We ran HSE06+D3 on N (#194) (under an applied pressure of 1 GPa) and found that its computed bandgap energy is 8.84 eV. Experimentally, N2 (Pa-3) has an optical gap of 8.5 eV (film, 6 K, VUV absorption).
When ordered Ga0.5Al0.5N (#8) ((001) biaxial strain, ε = -2.4%) is calculated with PET-MAD-S 1.6 (machine-learned potential), the volume is 10.6 Å3/atom.
We ran r2SCAN+D3(BJ) on O (#166) (under an applied pressure of 1.5 GPa) and found that its threshold energy for strong absorption (10 per micrometer) is 6.880 eV, its 589 nm reflectivity is 3.494 %, its real part of the complex refractive index at 589 nm is 1.460, its k at 589 nm is 0.000, its real part of the complex refractive index at 193 nm is 1.901 and its k at 193 nm is 0.006. In the lab, O2 (solid) at ambient pressure shows a refractive index of 1.25 (4 K).
When H4MnAs3NS6 (R3) is calculated with DFT (PBEsol), the volume is 16.9 Å3/atom. In the lab, it shows a volume of 17.63 Å³/atom (93 K, diffraction).
When Xe (#194) (under an applied pressure of 4 GPa) is calculated with r2SCAN+D3(BJ), the directionally averaged hole effective mass (harmonic mean) is 0.920 m0.
When Pt5V (#123) is calculated with r2SCAN meta-GGA, the volume is 14.9 Å3/atom.
We ran DFT (PBEsol) on TeTi (#187) and found that its DOS near EF (about ±0.2 eV) is 0.304 states/eV per atom and its Fermi-surface average of vF is 1.929 10⁵ m/s.
We ran r2SCAN+D3(BJ) on AsSe2 (#12) (under an applied pressure of 2 GPa) and found that its volume is 23.7 Å3/atom.
We ran rVV10 on C8H22N2O20 (#2) (under an applied pressure of 1.5 GPa) (remark: doubtful: the cell's symmetry or starting geometry may have kept it from a lower structure) and found that its volume is 8.0 Å3/atom. Experimentally, C8H22N2O20 (P-1) at ambient pressure has a volume of 9.01 Å³/atom (298 K, diffraction).
When Fe5Pb (#123) (ferromagnetic) is calculated with r2SCAN meta-GGA, the volume is 14.3 Å3/atom.
When PdZn8 (#139) is calculated with DFT (PBEsol), the formation energy is -0.13 eV atom⁻¹.
We ran DFT (PBEsol) on MnBAsO (Pmc21) (at 3 GPa) and found that its cell length a is 2.914 Å, its unit cell dimension b is 8.044 Å, its c-axis lattice parameter is 4.312 Å, its theoretical density is 5.148 g/cc, its average nearest-neighbour interatomic distance is 1.839 Å and its distance from boron to the closest atom in its first coordination shell is 1.375 Å.
We ran AM05 on Hf2RhV3 (#166) and found that its volume is 15.7 Å3/atom.
We ran r2SCAN meta-GGA on ordered MgS0.25Se0.5Te0.25 (#21) (uniaxially strained by +0.8% along [001]) and found that its volume is 26.9 Å3/atom.
When FeCl2F6 (R-3) (at 1.5 GPa) is calculated with r2SCAN+D3(BJ), the relative volume change is -5.780 %.
We ran DFT (PBEsol) on Co2NiRu5 (#166) and found that its computed bandgap energy is 0.00 eV.
When CoS4Ti2 (#12) (under an applied pressure of 2 GPa) is calculated with PBEsol+DMFT, the largest local d moment surviving at long times in the paramagnet is 0.570 Bohr magnetons, the maximum equal-time d-shell moment is 1.538 Bohr magnetons and the quasiparticle mass enhancement factor m*/mb is 1.664.
When Cd5HgS3Se2Te (#8) ((001) biaxial strain, ε = -0.8%) is calculated with SevenNet-0 (machine-learned potential), the volume is 29.0 Å3/atom.
When Nb3Co8Ag (P3m1) (at 12 GPa) is calculated with DFT (PBEsol), the computed bandgap energy is 0.00 eV.
When C4Hf5N (#166) is calculated with PET-OMat-S (machine-learned potential), the Hill-averaged shear modulus GH is 175.8 GPa, the E_Hill is 423.0 GPa, the elastic stiffness constant C11 is 470.9 GPa, the elastic stiffness constant C12 is 119.0 GPa, the elastic stiffness constant C13 is 125.1 GPa and the elastic stiffness constant C33 is 455.5 GPa.
When Ti4W5 (P-3m1) (+1% biaxial strain in the (10-10) plane) is calculated with HSE03, the computed bandgap energy is 0.00 eV.
When CaFeO2 (P4/mmm) is calculated with PBEsol+DMFT, the largest local d moment surviving at long times in the paramagnet is 3.762 Bohr magnetons and the maximum equal-time d-shell moment is 3.810 Bohr magnetons.
When ordered Al0.25Ga0.75SnS (#6) is calculated with DFT-LDA, the DOS near EF (about ±0.4 eV) is 0.319 states/eV per atom.
We ran rev-vdW-DF2 on MoNbS8Ti2 (#25) (uniaxially strained by +1% along [100]) and found that its DOS near EF (about ±0.4 eV) is 0.506 states/eV per atom, its energy relative to the unstrained structure is 0.742 meV atom⁻¹ and its uniaxial stress σ (positive in tension) is 1.491 GPa.
We ran r2SCAN meta-GGA on InN6Sc4Y (#156) and found that its elastic stiffness constant C13 is 94.06 GPa, its elastic stiffness constant C33 is 403.9 GPa, its elastic stiffness constant C44 is 120.9 GPa, its VRH Poisson's ratio is 0.223, its polycrystalline P-wave velocity is 8.437 km/s and its aggregate shear-wave velocity VS is 5.040 km/s.
We ran PET-MAD-S 1.6 (machine-learned potential) on AgBaF6 (#12) (remark: without LO-TO splitting) and found that its top zone-centre optical mode is 570 cm-1.
We ran DFT (PBEsol) on Co4NbTi5 (#123) and found that its 589 nm reflectivity is 54.63 %, its k at 589 nm is 3.229 and its real part of the complex refractive index at 193 nm is 0.714.
We ran DFT (PBEsol) on Co4Ru5 (#139) (+2% axial strain along [110] at fixed cross-section) and found that its DOS near EF (about ±0.2 eV) is 1.265 states/eV per atom, its energy relative to the unstrained structure is 6.840 meV atom⁻¹ and its uniaxial stress σ (positive in tension) is 9.238 GPa.
When ordered LaAs0.5Sb0.375P0.125 (#139) (uniaxially strained by +4.5% along [001]) is calculated with r2SCAN meta-GGA, the volume is 32.6 Å3/atom.
We ran DFT (PBEsol) on MnRhAs (P-62m) (spins up-up-down) and found that its magnetization M is 0.33 Bohr magnetons per atom.
We ran r2SCAN+rVV10 on NbWMoSe6 (Cm) and found that its volume is 21.0 Å3/atom.
We ran DD-r2SCANH on ordered Mg1.5Zn0.5SnO3 (#99) (under an applied pressure of 4.5 GPa) and found that its computed bandgap energy is 3.01 eV.